compound & space group & case & functional & result & experiment \\
\hline
Cu4InGa3O8 & P2/m & Al substituting for Ga (site 1 of 3), 1 in 6 & DFT-r2SCAN & lattice constant a 5.282 Å; lattice constant b 3.029 Å; lattice constant c 11.46 Å; mean distance from the doped site to its 6 nearest neighbours 1.956 Å; change in volume per atom -1.018 % & - \\
MgZn4S5 & R3m & - & DFT (LDA) & lattice constant a 3.786 Å; lattice constant c 46.57 Å & - \\
WMoSe4 & P-6m2 & Sb substituting for Mo, 1 in 4 & rev-vdW-DF2 & lattice constant a 3.394 Å; lattice constant c 12.86 Å; mean distance from the doped site to its 6 nearest neighbours 2.683 Å; change in volume per atom 4.037 % & - \\
BCT-zinc oxide & - & - & DFT (LDA) & lattice constant a 5.457 Å; lattice constant c 3.214 Å & - \\
VCr3B3C & Amm2 & - & DFT-PBEsol & lattice constant a 5.765 Å; lattice constant b 2.934 Å; lattice constant c 7.732 Å; density 6.383 g/cm³; mean distance to the nearest neighbour 1.935 Å; shortest distance between two atoms 1.723 Å & - \\
NaLiGe2Si2N6 & Cm & C substituting for N (next to 2 Ge), 5.56% C & DFT-PBE & lattice constant a 5.607 Å; lattice constant b 9.718 Å; lattice constant c 5.026 Å; mean distance from the doped site to its 2 nearest neighbours 1.875 Å; change in volume per atom 0.849 % & - \\
WMoGeSi₃ & P4mm, tetragonal & - & DFT-PBEsol & lattice constant a 3.223 Å; lattice constant c 7.920 Å; density 8.812 g/cm³; mean distance to the nearest neighbour 2.599 Å; shortest distance between two atoms 2.582 Å & - \\
CdSnHg₂S₄ & P4/mmm, tetragonal & - & DFT-PBEsol & lattice constant a 3.895 Å; lattice constant c 11.03 Å; density 7.548 g/cm³; mean distance to the nearest neighbour 2.719 Å; mean distance from S to its 6 nearest neighbours 2.755 Å & - \\
Si2CGe & Cm & - & DFT-PBEsol & lattice constant a 11.40 Å; lattice constant b 3.402 Å; lattice constant c 6.181 Å; density 3.956 g/cm³; mean distance to the nearest neighbour 2.023 Å; β of the conventional cell 99.58 ° & - \\
cadmium aluminate & I4₁/amd, tetragonal & Tl replacing Cd, 1 of 4 replaced & DFT-PBE & lattice constant a 6.033 Å; lattice constant c 8.531 Å; mean distance from the doped site to its 4 nearest neighbours 2.207 Å; change in volume per atom 1.960 % & - \\
Sn₂InSbSe₅ & Cm, monoclinic & - & DFT-PBEsol & lattice constant a 12.83 Å; lattice constant b 5.826 Å; lattice constant c 9.090 Å; density 5.960 g/cm³; mean distance to the nearest neighbour 2.751 Å; mean distance from Sb to its 6 nearest neighbours 2.895 Å & - \\
Tl₂Ga₂SeTe₃ & Cmcm, orthorhombic & - & DFT-PBE & lattice constant a 12.00 Å; lattice constant b 12.20 Å; lattice constant c 6.834 Å; density 6.703 g/cm³; mean distance to the nearest neighbour 2.790 Å; mean distance from Se to its 2 nearest neighbours 2.477 Å & - \\
rorisite (CaFCl) & - & - & DFT-PBE & lattice constant a 3.906 Å; lattice constant c 6.965 Å; density 2.954 g/cm³; mean distance to the nearest neighbour 2.574 Å; mean distance from Ca to its 4 nearest neighbours 2.370 Å & a = 3.894, c = 6.818 Å (diffraction) \\
WMoTe₄ & P6̄m2, hexagonal & Ta replacing W, 1 of 4 replaced & rev-vdW-DF2 & lattice constant a 3.557 Å; lattice constant c 13.95 Å; mean distance from the doped site to its 6 nearest neighbours 2.773 Å; change in volume per atom 0.231 % & - \\
ZrGa2-type TiAl₂ & - & Nb replacing Ti, 1 of 12 replaced & DFT-PBEsol & lattice constant a 3.902 Å; lattice constant b 12.09 Å; lattice constant c 3.963 Å; mean distance from the doped site to its 12 nearest neighbours 2.826 Å; change in volume per atom 0.152 % & - \\
NiAsSe & P2₁3, cubic & N replacing Se, 1 of 8 replaced & DFT-PBE & lattice constant a 5.812 Å; mean distance from the doped site to its 4 nearest neighbours 2.186 Å; change in volume per atom -3.397 % & - \\
Ge₃C & Cm, monoclinic & - & DFT-PBE & lattice constant a 12.10 Å; lattice constant b 3.660 Å; lattice constant c 10.56 Å; β of the conventional cell 115.1 ° & - \\
Nb₄CN & P2₁/m, monoclinic & Hf replacing Nb (next to 3 C), x_Hf = 6.25% & DFT-r2SCAN & lattice constant a 4.950 Å; lattice constant b 3.129 Å; lattice constant c 10.85 Å; mean distance from the doped site to its 3 nearest neighbours 2.251 Å; change in volume per atom 0.719 % & - \\
YSc2InN4 & P2/m & O substituting for N (next to 1 In, 3 Sc and 2 Y), 25% O & DFT-r2SCAN & lattice constant a 5.701 Å; lattice constant b 3.262 Å; lattice constant c 5.764 Å; mean distance from the doped site to its 6 nearest neighbours 2.362 Å; change in volume per atom -0.655 % & - \\
GaAlNAs & P3m1, trigonal & - & DFT-PBEsol & lattice constant a 3.564 Å; lattice constant c 5.989 Å; density 4.678 g/cm³; mean distance to the nearest neighbour 2.060 Å; shortest distance between two atoms 1.882 Å & - \\
CuAu-ordered Ga₂PAs & - & - & DFT-PBEsol & lattice constant a 3.923 Å; lattice constant c 5.545 Å & - \\
Ti₃NiSi₄ & Pm, monoclinic & - & DFT-PBEsol & lattice constant a 4.939 Å; lattice constant b 3.871 Å; lattice constant c 5.905 Å; β of the conventional cell 103.1 ° & - \\
MoTaTe₄ & P6̄m2, hexagonal & Sc replacing Mo, 1 of 4 replaced & rev-vdW-DF2 & lattice constant a 3.651 Å; lattice constant c 13.76 Å; mean distance from the doped site to its 6 nearest neighbours 2.844 Å; change in volume per atom 1.531 % & - \\
Al₄GeO₈ & C2/m, monoclinic & - & DFT-r2SCAN & lattice constant a 11.72 Å; lattice constant b 2.913 Å; lattice constant c 9.144 Å & - \\
defect chalcopyrite HgGa2S4 & I-4 & - & DFT-PBE & lattice constant a 5.645 Å; lattice constant c 10.41 Å & a = 5.507, c = 10.23 Å (defect chalcopyrite, 298 K) \\
GaS & R-3m & - & r²SCAN+D3(BJ) & lattice constant a 3.586 Å; lattice constant c 23.18 Å; density 3.929 g/cm³; mean distance to the nearest neighbour 2.329 Å; mean spacing of the layers 7.725 Å & a = 3.605, c = 23.45 Å (3-layer polytype, powder X-ray diffraction); GaS (P63/mmc): density 3.86 g/cm³ (298 K) \\
Sn₂S₃Se & P3m1, trigonal & - & PBE+D3(BJ) & lattice constant a 3.710 Å; lattice constant c 23.44 Å & - \\
AuCd₃ & Pm3̄m, cubic & Ga replacing Au, 1 of 8 replaced & DFT-PBEsol & lattice constant a 4.249 Å; mean distance from the doped site to its 12 nearest neighbours 3.026 Å; change in volume per atom 1.083 % & - \\
In2GaAlN4 & I-4 & - & DFT-PBEsol & lattice constant a 4.733 Å; lattice constant c 9.275 Å & - \\
CoNiSi & Pmn21 & - & DFT-PBE & lattice constant a 3.699 Å; lattice constant b 4.957 Å; lattice constant c 7.076 Å; density 7.461 g/cm³; mean distance to the nearest neighbour 2.316 Å; shortest distance between two atoms 2.304 Å & - \\
AlIn3As4 & P-43m & Fe substituting for In, 1 in 12 & DFT-PBEsol & lattice constant a 5.943 Å; mean distance from the doped site to its 4 nearest neighbours 2.390 Å; change in volume per atom -1.919 % & - \\
Co₂GeSi & P2₁, monoclinic & - & DFT-PBE & lattice constant a 4.528 Å; lattice constant b 4.530 Å; lattice constant c 4.544 Å; density 7.787 g/cm³; mean distance to the nearest neighbour 2.339 Å; β of the conventional cell 90.62 ° & - \\